Within r²SCAN, a neutral Fr vacancy in FrAg2CuSe2 (C2/m) (24-atom cell, from the pure elements) is found to have a ΔEf of 3.56 eV.
Within HSE06, a neutral Si interstitial (Siᵢ) in triclinic ordered Sn₀.₂₅Ge₀.₅₆₂₅Si₀.₁₈₇₅ (P1) (32-atom simulation cell) is found to have a theoretical energy gap between occupied and unoccupied states of 0.000 eV.
Within PBEsol, a neutral missing Pd atom (VPd) (site 3 of 5) in tetragonal Sn₃AuPd₁₂ (P4/mmm) (32-atom simulation cell) is found to have a D(E) averaged from about 0.4 eV below to about 0.4 eV above EF of 0.702 states/eV per atom.
Within r2SCAN+D3(BJ), As substituting for Se (site 2 of 3) in In2SeS (P3m1) (1 in 9) is found to have a theoretical largest energy gap near the Fermi level of 0.377 eV and a theoretical energy gap between occupied and unoccupied states of 0.000 eV.
tetragonal CuTaTi(100) surface (P4/nmm) (slab thickness = 4.8 Å) was studied in r²SCAN, where its D(E) averaged from about 0.2 eV below to about 0.2 eV above EF equals 0.857 states/eV per atom.
Within r²SCAN, orthorhombic SnSrO₃(110) surface (Cmcm) (slab thickness = 12.2 Å) is found to have an ionization potential of 5.04 eV. Experimentally, SnSrO3 (Pnma) has an ionisation energy of 8.024 eV (film, 11 nm, in situ UPS).
Within r²SCAN, rhombohedral CuAuRh₂Sc₄ (R3̄m) is found to have a volume per atom of 17.4 Å3/atom.
Within SCAN, tetragonal Al₂MgS₄ (I4̄2m) (remark: doubtful: it includes the strain energy of another functional's geometry) is found to have a ΔHf of -1.42 eV per atom.
Within HSE06, a neutral missing Pd atom (VPd) in monoclinic Pd₆Ba₂BAs (C2/m) (30-atom supercell, referenced to the pure elements) (remark: doubtful: it includes the strain energy of another functional's geometry) is found to have a ΔEf of 1.10 eV.
Within r2SCAN+D3(BJ), rhombohedral ScHCl (R3̄m) is found to have an a-axis lattice constant of 3.468 Å, a unit-cell parameter c of 26.31 Å, a mass density of 2.961 g/cm^3, an average nearest-neighbour interatomic distance of 2.187 Å and a mean interlayer spacing ⟨d⟩ of 8.769 Å.
monoclinic AuPd₂(001) surface (C2/c) (slab thickness = 6.9 Å) was studied in LDA, where its theoretical band gap equals 0.00 eV.
Within DD-RSH-CAM, Bi on the Se site (BiSe) in tetragonal InAg₂BSe₄ (I4̄) (1 in every 16 substituted) (remark: doubtful: differences from other cells or methods may come from unequal k-meshes, smearings or other settings) is found to have a highest spin moment of any atom of 0.176 Bohr magnetons.
Within HSE06, hexagonal Ag₂MgBa₄ (P6₃/mmc) is found to have a D(E) averaged from about 0.4 eV below to about 0.4 eV above EF of 0.831 states/eV per atom.
tetragonal TiSmGe (I4/mmm) was studied in HISS, where its theoretical band gap equals 0.00 eV.
trigonal HfSr₃Ge₂O₉ (P3̄m1) was studied in r²SCAN, where its a-axis lattice constant equals 5.513 Å and its unit-cell parameter c equals 6.781 Å.
hexagonal Sn₃Pd₂Y₃(101̄0) surface (P6̄2m) (slab thickness = 13.1 Å) was studied in r2SCAN+SOC (remark: doubtful), where its D(E) averaged from about 0.2 eV below to about 0.2 eV above EF equals 0.584 states/eV per atom.
Fe5Pt (R-3m) was studied in PBEsol (remark: not the ground state), where its lowest zone-center optical phonon frequency (negative if imaginary) equals 71.76 cm-1.
tetragonal CuNi₄ (I4/m) was studied in PET-OMat-S (machine-learned potential), where its volume per atom equals 10.9 Å3/atom.
Within r²SCAN, monoclinic ordered Hg₀.₂₅Mg₀.₂₅Zn₀.₅Te (Pm) is found to have a transverse acoustic velocity vT in polycrystalline form of 1.794 km/s and an elastic-constant Debye temperature TD of 189.6 K.
Within PBEsol, tetragonal GaV₂Ta (P4/mmm) is found to have a C33 of 303.2 GPa, a C44 of 87.06 GPa and a Hill-averaged Poisson ratio of 0.295.
Within HSE12s, monoclinic Cs₂TeO₂F₄(010) surface (C2/m) (slab thickness = 6.3 Å) is found to have an EA of 1.60 eV.
Within rev-vdW-DF2, the (010) surface of Rb2ZrCl4Br2 (C2/m) (14.5 Å film) (remark: doubtful: it includes the strain energy of another functional's geometry) is found to have a specific surface energy of 0.15 J/m^2.
orthorhombic Co₂CrGe (Cmmm) was studied in PET-OMat-S (machine-learned potential), where its volume per atom equals 11.8 Å3/atom.
A neutral In interstitial in CsInBr3 (R-3) (30-atom cell) was studied in HSE06, where its theoretical largest energy gap near the Fermi level equals 0.700 eV and its theoretical energy gap between occupied and unoccupied states equals 0.000 eV.
orthorhombic GaTi₂Si₃(010) surface (Amm2) (slab thickness = 3.6 Å) was studied in PBEsol+DMFT, where its theoretical band gap equals 0.00 eV.
Within PBEsol, ScBi2S4Cl (C2/m) (remark: doubtful: it relaxed to a cell whose proportions differ from the given one's by over 8%) is found to have a ΔHf of -1.02 eV per atom.
tetragonal Ga₂PtRh₂IrMn₂ (P4̄m2) was studied in r²SCAN, where its net spin moment equals 1.15 μB/atom.
Within HSE12, a neutral missing Ba atom (VBa) in orthorhombic Ba₂Se₃ (Cmc2₁) (30-atom simulation cell) is found to have a theoretical largest energy gap near the Fermi level of 2.263 eV and a theoretical energy gap between occupied and unoccupied states of 2.263 eV.
tetragonal Au₄ZrSc₅(101) surface (P4/mmm) (slab thickness = 9.8 Å) was studied in r²SCAN, where its D(E) averaged from about 0.2 eV below to about 0.2 eV above EF equals 1.043 states/eV per atom.
Within HSE06, hexagonal InZnZr₄C₂(112̄0) surface (P6̄m2) (slab thickness = 6.6 Å) is found to have a D(E) averaged from about 0.2 eV below to about 0.2 eV above EF of 0.481 states/eV per atom.
tetragonal Ir₂UGe₂(100) surface (P4/nmm) (slab thickness = 4.1 Å) was studied in PBEsol (remark: not the ground state), where its specific surface energy equals 1.33 J/m^2.
A neutral missing Ir atom (VIr) in tetragonal CuIrSc₂ (P4/mmm) (32-atom supercell, referenced to the pure elements) was studied in MACE-MPA-0 (machine-learned potential), where its ΔEf equals 2.30 eV.